PBE gives zinc-blende silicon carbide (+0.5% biaxial strain in the (001) plane) a hole mass (harmonic mean over directions) of 0.490 m_e, an energy relative to the unstrained cell of 0.630 meV/atom and a mean in-plane stress, positive in tension of 2.096 GPa. As measured, unstrained SiC (3C, F-43m) has a hole mass of 0.45 m_e.
PBEsol gives rock-salt SrSe in Fm-3m (-0.75% uniaxial strain along [001]) a hole mass (harmonic mean over directions) of 0.402 m_e, a shear modulus (Hill average) of 29.59 GPa, a Young's modulus (Hill average) of 73.27 GPa, an energy relative to the unstrained cell of 0.599 meV/atom and a uniaxial stress, positive in tension of -0.812 GPa.
PBEsol gives antifluorite lithium selenide (+1.5% biaxial strain in the (001) plane) a hole mass (harmonic mean over directions) of 0.553 m_e, a shear modulus (Hill average) of 25.99 GPa, a Young's modulus (Hill average) of 61.48 GPa, an energy relative to the unstrained cell of 1.812 meV/atom and a mean in-plane stress, positive in tension of 1.113 GPa.
PBEsol gives Al3PAs2 in I-4m2 a hole mass (harmonic mean over directions) of 0.268 m_e, a shear modulus (Hill average) of 41.46 GPa, a Young's modulus (Hill average) of 105.4 GPa, an elastic constant C11 of 140.9 GPa and an elastic constant C12 of 32.31 GPa.
AM05 gives K2PdC2 in P-3m1 (remark: doubtful) a hole mass (harmonic mean over directions) of 0.733 m_e.
PBE+D3(BJ) predicts that ordered Li2Se0.5S0.5 in R-3m (1 + 1 superlattice) has a hole mass (harmonic mean over directions) of 0.626 m_e.
LDA predicts that ZnSiN2 (zinc silicon nitride) in R3m (+0.75% biaxial strain in the (0001) plane) has a hole mass (harmonic mean over directions) of 0.591 m_e.
LDA (VWN) predicts that 2H-tin disulfide in P-3m1 (-1% biaxial strain in the (0001) plane) has a hole mass (harmonic mean over directions) of 0.878 m_e.
PBE gives cubic boron arsenide a hole mass (harmonic mean over directions) of 0.232 m_e.
vdW-DF-cx gives cristobalite-type boron arsenate (at 2.5 GPa) (remark: doubtful) a hole mass (harmonic mean over directions) of 3.284 m_e.
PBEsol predicts that Li4Cl3F in Pm-3m has a hole mass (harmonic mean over directions) of 1.520 m_e.
LDA predicts that zinc-blende cadmium telluride (+0.5% biaxial strain in the (001) plane) has a hole mass (harmonic mean over directions) of 0.119 m_e, an energy relative to the unstrained cell of 0.075 meV/atom and a mean in-plane stress, positive in tension of 0.214 GPa. In experiments on unstrained CdTe (F-43m), the hole mass is 0.72 mₑ (of the heavy hole).
LDA gives NaSbF6 in Fm-3m (+3% uniaxial strain along [111]) (remark: doubtful) a hole mass (harmonic mean over directions) of 4.228 m_e.
PBE predicts that zinc-blende indium phosphide in F-43m (-1.5% uniaxial strain along [001]) has a hole mass (harmonic mean over directions) of 0.089 m_e, an energy relative to the unstrained cell of 1.019 meV/atom and a uniaxial stress, positive in tension of -0.802 GPa. Measurements on unstrained InP (sphalerite, F-43m) find a hole mass of 0.4 m_e.
PBE gives Bi2O2Se in I4/mmm (+2.25% biaxial strain in the (001) plane) (remark: doubtful: the gap is so narrow that the bands may be inverted) a hole mass (harmonic mean over directions) of 0.506 m_e. In experiments on unstrained Bi2O2Se (I4/mmm), the hole mass is 0.3 m_e (single crystal, transverse, ARPES).
WC gives half-Heusler TiNiSn in F-43m (at 7.5 GPa) a hole mass (harmonic mean over directions) of 0.911 m_e.
PBE+D2 gives Ga2AlPSb2 in I-4m2 a hole mass (harmonic mean over directions) of 0.116 m_e.
PBE+D4 gives zinc-blende aluminum arsenide in F-43m (-2.4% biaxial strain in the (110) plane, other dimensions held) a hole mass (harmonic mean over directions) of 0.259 m_e, an energy relative to the unstrained cell of 15.49 meV/atom and a mean in-plane stress, positive in tension of -4.698 GPa.
r2SCAN predicts that zinc-blende gallium phosphide (-1.5% biaxial strain in the (001) plane) has a hole mass (harmonic mean over directions) of 0.228 m_e, an energy relative to the unstrained cell of 4.462 meV/atom and a mean in-plane stress, positive in tension of -2.364 GPa. Measurements on unstrained GaP (F-43m) find a hole mass of 0.67 m_e (300 K).
PBEsol predicts that MgZn3Te4 in I-42m has a hole mass (harmonic mean over directions) of 0.229 m_e.
non-SCC DFTB (tight binding) gives w-boron nitride (+2.25% shear strain between [11-20] and [0001]) a hole mass (harmonic mean over directions) of 0.799 m_e, an energy relative to the unstrained cell of 2.825 meV/atom and a shear stress of 6.312 GPa.
r2SCAN+rVV10 predicts that CaF2 in Fm-3m (-1% biaxial strain in the (001) plane) has a hole mass (harmonic mean over directions) of 1.911 m_e.
PBE gives ZnS (zinc sulfide) in F-43m (on the lattice of ZnSe) a hole mass (harmonic mean over directions) of 0.326 m_e. Experiment gives unstrained ZnS (zincblende, F-43m) a hole mass of 0.59 m_e (300 K).
PBEsol+D3(BJ) predicts that ordered In0.5Al0.5P0.5As0.5 in Pmm2 (-1.5% biaxial strain in the (001) plane, other dimensions held) has a hole mass (harmonic mean over directions) of 0.188 m_e.